Simulation summary

1. trigonal Sn2GeSeTe2 in No. 156: DFT-PBE volume 30 Å³/atom
2. ZnGaAlO4 in Imma: DFT-r2SCAN volume 10 Å³/atom
3. orthorhombic IrNiGe2 in No. 31: PET-OMat-S (machine-learned potential) volume 15 Å³/atom
4. orthorhombic WGe2SiO8 in No. 35: DFT (LDA) volume 9 Å³/atom
5. ZrW2 in Fd-3m, -1.2% biaxial strain in the (001) plane: PW91 volume 18 Å³/atom; vs experiment: unstrained ZrW2 (Fd-3m): volume = 18.40 Å³/atom (diffraction)
6. tetragonal Si2GeSn in No. 115, -1% biaxial strain in the (110) plane: GFN1-xTB (tight binding) volume 25 Å³/atom
7. cubic Sn4Se3S in No. 221: CHGNet 0.3.0 (machine-learned potential) volume 27 Å³/atom
8. tetragonal CoO in No. 119: DFT-PBEsol volume 11 Å³/atom; vs experiment: CoO (Fm-3m): volume = 9.68 Å³/atom (diffraction)
9. Mn6RuPdN2 in P4/mmm, +1.5% biaxial strain in the (001) plane: DFT-PBE (remark: doubtful) volume 12 Å³/atom
10. W3MoS8 in P-6m2: SevenNet-0+D3(BJ) (machine-learned potential) volume 17 Å³/atom
11. trigonal VFeC in No. 156: DFT-PBEsol volume 10 Å³/atom
12. tetragonal SnSrTi2O6 in No. 99: DFT-PBE volume 13 Å³/atom
13. tetragonal Sr2TiMnO6 in No. 123, +0.8% biaxial strain in the (001) plane: SevenNet-l3i5 (machine-learned potential) (remark: not the ground state) volume 12 Å³/atom
14. tetragonal Sr2NbTiO6 in No. 123, -2% uniaxial strain along [001]: DFT-PBEsol volume 12 Å³/atom
15. tetragonal NiO2 in No. 87: vdW-DF2 volume 12 Å³/atom
16. trigonal YGaN2 in No. 156: MACE-MPA-0 (machine-learned potential) volume 12 Å³/atom
17. Sn3Ge4Si3 in Cm: DFT-PBEsol volume 25 Å³/atom
18. WMo5 in P4/mmm: DFT (LDA) volume 15 Å³/atom
19. hexagonal TiMoS4 in No. 187: PBE+D3(BJ) volume 18 Å³/atom
20. hexagonal LiInO2 in No. 194: DFT-r2SCAN volume 13 Å³/atom
21. monoclinic YMnWO6 in No. 15: PBE+U volume 13 Å³/atom
22. tetragonal Pb2TiSnO6 in No. 123: DFT-PBEsol volume 13 Å³/atom
23. W2MoO9 in Cmmm, +1% biaxial strain in the (001) plane: DFT-PBE volume 16 Å³/atom
24. cubic perovskite CaTiO3: DFT-PBEsol volume 11 Å³/atom; vs experiment: CaTiO3 (Pnma): volume = 11.17 Å³/atom (diffraction)